## ZnAl2SnO6 (space group P-3m1, No. 164), +1% biaxial strain in the (0001) plane
PBE+D3(BJ) results
remark: without LO-TO splitting
highest zone-center phonon: 840 cm-1

## CdZnBi4 (space group F222, No. 22)
PBE results
remark: without LO-TO splitting
highest zone-center phonon: 127 cm-1

## rutile tin dioxide (space group P42/mnm, No. 136), at 4.5 GPa
PBE results
remark: doubtful; without LO-TO splitting
highest zone-center phonon: 741 cm-1
experiment: SnO2 (rutile, P42/mnm) at ambient pressure: highest zone-centre phonon 779.2 cm⁻¹ (powder, Raman)

## antiperovskite Ca3PbO, at 1 GPa
PBE results
remark: without LO-TO splitting
highest zone-center phonon: 276 cm-1